Computed values

| Crystal | Space group | System | Theory | Remark | Result | lab value |
|---|---|---|---|---|---|---|
| CaRhSn2 | Cmcm | - | DFT (r2SCAN) | - | density 7.11 g/cm³; energy above competing phases -32 meV/atom; cohesive energy 4.21 eV/atom; states at Fermi level 0.35 per eV per atom | - |
| ThPtP | I4_1md | - | DFT-PBEsol | - | magnetic moment 0.00 μB/atom | - |
| MnSbO4 | I41md | - | r²SCAN+rVV10 | - | size of the spin polarisation at Fermi level 100 %; lead of parallel spins over the best other order 24.5 meV per magnetic atom | - |
| Cs3Tl5 | C2/c | - | DFT (r2SCAN) | - | formation energy -0.17 eV/atom | - |
| Pa3Co3Sb4 | I-43d | - | DFT (r2SCAN) | - | Debye mean of the sound speeds 2.80 km/s; highest sound speed in any direction 4.76 km/s; lowest sound speed in any direction 2.37 km/s; acoustic impedance of a polycrystal 50.9 MRayl; least lattice thermal conductivity at 300 K by Cahill's model 0.67 W/(m K) | - |
| platinum digermanide (PtGe2) | Pa-3 | - | DFT (r2SCAN) | - | magnetic moment 0.00 μB/atom | - |
| Lu2HgO2Br4 | C2/m | - | an optimally tuned hybrid (PBE-based, with a spin-orbit correction) | - | calculated excess of the least direct gap over the band gap, by the optimally tuned hybrid 0.42 eV | - |
| Y2(CO3)2(SO4) | C2 | - | PBE0 | - | band gap by PBE0 8.11 eV | - |
| BiAlTeO6 | Pna21 | - | hybrid DFT (HSE06) | - | magnetic moment 0.00 μB/atom | - |
| PtGeTe | Pca2_1 | temperature: 600, bands: hse06, carriers: holes, doping: 19 | strained cells' levels (r²SCAN, without spin-orbit coupling) | - | holes' deformation potential 2.2 eV | - |
| rutile-type zirconia | - | - | DFT (r2SCAN) | without LO-TO splitting | highest zone-center phonon 779 cm-1 | ZrO2 (monoclinic, P21/c): highest zone-centre phonon 753 cm⁻¹ (powder, Raman spectroscopy) |
| cubic perovskite lanthanum gallate | - | - | a calculation of effective masses (r²SCAN on HSE06's structure, without spin-orbit coupling) | - | hole mass in the lightest direction 1.55 mₑ; hole mass in the heaviest direction 1.55 mₑ; holes' distance to the next band at their edge 0.00 eV; electrons' least distance to the next band, among the states near their edge 0.00 eV; holes' least distance to the next band, among the states near their edge 0.00 eV | - |
| NaCaAl4 | F-43m | wavelength: 633, thickness: 10 | PBEsol, from the optical spectrum | - | plasma energy of the free electrons 6.44 eV | - |
| CaNbO2F3 | Cc | - | DFT (r2SCAN) | - | density 3.52 g/cm³; cohesive energy 5.96 eV/atom | - |
| Zr2PCl2 | P-3m1 | - | optB86b-vdW | - | formation energy -1.73 eV/atom | - |
| MgZr2N3 | C2/m | - | DFT-PBEsol | - | volume 11.4 Å³/atom | - |